Simulation summary

With r2SCAN+rVV10, we obtain for In$_{3}$Te [P6$_{3}$/mmc] an ω$_{p}$ of 4.91 eV, an rms band velocity at the Fermi level of 8.16 ×10⁵ m/s, an interconnect figure of merit ρλ of 17.8 ×10⁻¹⁶ Ω m², a smallest principal plasma frequency of 4.58 eV, a maximum Drude plasma frequency of 5.50 eV and a ρλ along the most favorable axis of 15.0 ×10⁻¹⁶ Ω m². Calculations on Ca$_{2}$Au$_{3}$ZnGa$_{4}$ [P-4m2] with r2SCAN yield an ω$_{p}$ of 6.01 eV, an rms band velocity at the Fermi level of 8.41 ×10⁵ m/s, an interconnect figure of merit ρλ of 11.7 ×10⁻¹⁶ Ω m², a smallest principal plasma frequency of 5.38 eV, a maximum Drude plasma frequency of 6.30 eV and a ρλ along the most favorable axis of 10.3 ×10⁻¹⁶ Ω m². Calculations on Sc$_{2}$Pt$_{5}$Al [Pbam] with r2SCAN yield an ω$_{p}$ of 2.93 eV, an rms band velocity at the Fermi level of 2.84 ×10⁵ m/s, an interconnect figure of merit ρλ of 18.9 ×10⁻¹⁶ Ω m², a smallest principal plasma frequency of 2.56 eV, a maximum Drude plasma frequency of 3.37 eV and a ρλ along the most favorable axis of 15.6 ×10⁻¹⁶ Ω m². Calculations on La$_{2}$MnAu$_{3}$Ge$_{4}$ [P-4m2] with r2SCAN yield an ω$_{p}$ of 3.22 eV, an rms band velocity at the Fermi level of 5.77 ×10⁵ m/s, an interconnect figure of merit ρλ of 30.5 ×10⁻¹⁶ Ω m², a smallest principal plasma frequency of 2.28 eV, a maximum Drude plasma frequency of 3.60 eV and a ρλ along the most favorable axis of 24.2 ×10⁻¹⁶ Ω m². With r2SCAN, we obtain for Ti$_{5}$Co$_{4}$Ni [P4/mmm] an ω$_{p}$ of 3.69 eV, an rms band velocity at the Fermi level of 3.18 ×10⁵ m/s, an interconnect figure of merit ρλ of 12.2 ×10⁻¹⁶ Ω m², a smallest principal plasma frequency of 1.44 eV, a maximum Drude plasma frequency of 4.40 eV and a ρλ along the most favorable axis of 8.72 ×10⁻¹⁶ Ω m². In experiments on Pd (Fm-3m), the plasma energy is 5.46 eV (Drude fit by eye to infrared optical constants). With r2SCAN, we obtain for Pd [Fm-3m] an ω$_{p}$ of 7.51 eV, an rms band velocity at the Fermi level of 4.83 ×10⁵ m/s, an interconnect figure of merit ρλ of 5.36 ×10⁻¹⁶ Ω m² and a current spin polarization of -20 %. Calculations on ScHf$_{3}$Ir$_{4}$ [Pmmm] with r2SCAN yield an ω$_{p}$ of 5.26 eV, an rms band velocity at the Fermi level of 5.16 ×10⁵ m/s, an interconnect figure of merit ρλ of 10.3 ×10⁻¹⁶ Ω m², a smallest principal plasma frequency of 3.99 eV, a maximum Drude plasma frequency of 7.08 eV and a ρλ along the most favorable axis of 5.78 ×10⁻¹⁶ Ω m². With r2SCAN, we obtain for 6R-CaGe2 [R-3m] an ω$_{p}$ of 1.47 eV, an rms band velocity at the Fermi level of 3.99 ×10⁵ m/s, an interconnect figure of merit ρλ of 105 ×10⁻¹⁶ Ω m², a smallest principal plasma frequency of 1.33 eV, a maximum Drude plasma frequency of 1.53 eV and a ρλ along the most favorable axis of 93.6 ×10⁻¹⁶ Ω m². With r2SCAN, we obtain for Mg$_{12}$Zn$_{6}$Ga [R-3] an ω$_{p}$ of 5.83 eV, an rms band velocity at the Fermi level of 8.70 ×10⁵ m/s, an interconnect figure of merit ρλ of 13.4 ×10⁻¹⁶ Ω m², a smallest principal plasma frequency of 5.73 eV, a maximum Drude plasma frequency of 6.01 eV and a ρλ along the most favorable axis of 12.5 ×10⁻¹⁶ Ω m². Calculations on SrAu$_{4}$Sn [F-43m] with r2SCAN yield an ω$_{p}$ of 2.70 eV, an rms band velocity at the Fermi level of 5.46 ×10⁵ m/s and an interconnect figure of merit ρλ of 38.2 ×10⁻¹⁶ Ω m². Calculations on BaCu$_{3}$Si$_{2}$ [C2/m] with r2SCAN yield an ω$_{p}$ of 3.61 eV, an rms band velocity at the Fermi level of 5.31 ×10⁵ m/s, an interconnect figure of merit ρλ of 21.3 ×10⁻¹⁶ Ω m², a smallest principal plasma frequency of 2.89 eV, a maximum Drude plasma frequency of 4.47 eV and a ρλ along the most favorable axis of 15.0 ×10⁻¹⁶ Ω m². With r2SCAN, we obtain for Pt$_{3}$Bi$_{4}$ [C2/m] an ω$_{p}$ of 4.89 eV, an rms band velocity at the Fermi level of 7.08 ×10⁵ m/s, an interconnect figure of merit ρλ of 15.3 ×10⁻¹⁶ Ω m², a smallest principal plasma frequency of 3.85 eV, a maximum Drude plasma frequency of 5.54 eV and a ρλ along the most favorable axis of 12.2 ×10⁻¹⁶ Ω m². With r2SCAN, we obtain for Ag$_{6}$SF$_{5}$ [C2/m] an ω$_{p}$ of 1.64 eV, an rms band velocity at the Fermi level of 1.62 ×10⁵ m/s, an interconnect figure of merit ρλ of 31.7 ×10⁻¹⁶ Ω m², a smallest principal plasma frequency of 0.84 eV, a maximum Drude plasma frequency of 1.99 eV and a ρλ along the most favorable axis of 22.3 ×10⁻¹⁶ Ω m². With r2SCAN, we obtain for VAu [C2/m] an ω$_{p}$ of 4.32 eV, an rms band velocity at the Fermi level of 4.33 ×10⁵ m/s, an interconnect figure of merit ρλ of 13.2 ×10⁻¹⁶ Ω m², a smallest principal plasma frequency of 3.36 eV, a maximum Drude plasma frequency of 4.88 eV and a ρλ along the most favorable axis of 11.0 ×10⁻¹⁶ Ω m². With r2SCAN, we obtain for La$_{2}$Au$_{4}$InGa$_{3}$ [P-4m2] an ω$_{p}$ of 4.97 eV, an rms band velocity at the Fermi level of 6.19 ×10⁵ m/s, an interconnect figure of merit ρλ of 13.4 ×10⁻¹⁶ Ω m², a smallest principal plasma frequency of 4.43 eV, a maximum Drude plasma frequency of 5.22 eV and a ρλ along the most favorable axis of 11.9 ×10⁻¹⁶ Ω m². Calculations on SrLa$_{4}$Bi$_{5}$ [Immm] with r2SCAN+rVV10 yield an ω$_{p}$ of 2.17 eV, an rms band velocity at the Fermi level of 3.71 ×10⁵ m/s, an interconnect figure of merit ρλ of 42.7 ×10⁻¹⁶ Ω m², a smallest principal plasma frequency of 1.81 eV, a maximum Drude plasma frequency of 2.33 eV and a ρλ along the most favorable axis of 36.5 ×10⁻¹⁶ Ω m².